Calculated properties

LiSiB (F-43m); r2SCAN+rVV10; net moment: 0.00 μB/atom
InGa3(NO2)4(NO3)16 (I-4), (100) surface; r2SCAN+rVV10; surface energy: 0.23 J/m2
(10-11)-oriented hexagonal Li₃Ag₃Sn surface (P6₃/m); r2SCAN+rVV10; work function: 3.31 eV
rhombohedral Ge₃Te₄ (R-3m); r2SCAN meta-GGA; volume: 28.1 Å³/atom
(111)-oriented cubic Ti₃InB surface (Pm-3m); r2SCAN meta-GGA; surface energy: 2.36 J/m2
orthorhombic Pd₅Sn₃ (Cmmm); r2SCAN meta-GGA; shear modulus: 34 GPa; Young's modulus: 93 GPa
ternary skutterudite Co₂Ge₃Se₃; r2SCAN meta-GGA; volume: 17.8 Å³/atom; vs measured: Co2Ge3Se3 (R3): volume = 17.86 Å³/atom (diffraction)
monoclinic LiUNbO₆ (P2₁/c); r2SCAN meta-GGA; bulk modulus: 105 GPa
tetragonal CdCN₂ (I-42d); HSE06 hybrid DFT; calculated least direct gap: 4.08 eV; calculated band gap with spin-orbit coupling: 3.77 eV
(100)-oriented tetragonal Ti₅Si₄ surface (P4₁2₁2); DFT (PBEsol); surface energy: 2.31 J/m2
tetragonal Sc₆CoNi₂ (I4/mcm), face: (0 0 1); r2SCAN meta-GGA; surface energy of the lowest termination of (001): 1.17 J/m²; work function of the lowest termination of (001): 3.31 eV
NaYMgWO6 (P21), (001) surface; r2SCAN meta-GGA; ionization energy: 5.39 eV
orthorhombic Hf₂₄CrSi₁₅ (Imm2); r2SCAN meta-GGA; density: 10.95 g/cm³; energy above competing phases: 45 meV/atom; cohesive energy: 6.42 eV/atom; states at Fermi level: 0.61 per eV per atom
spinel ZnFe₂O₄ (Fd-3m); r2SCAN+U; net moment: 0.00 μB/atom
cubic Hg₂₇S₂₆Cl (F-43m); HSE06 hybrid DFT; calculated band gap: 0.00 eV
triclinic VSe₅ (P-1); r2SCAN+rVV10; density: 5.04 g/cm³; energy above competing phases: 129 meV/atom; cohesive energy: 3.38 eV/atom; states at Fermi level: 0.15 per eV per atom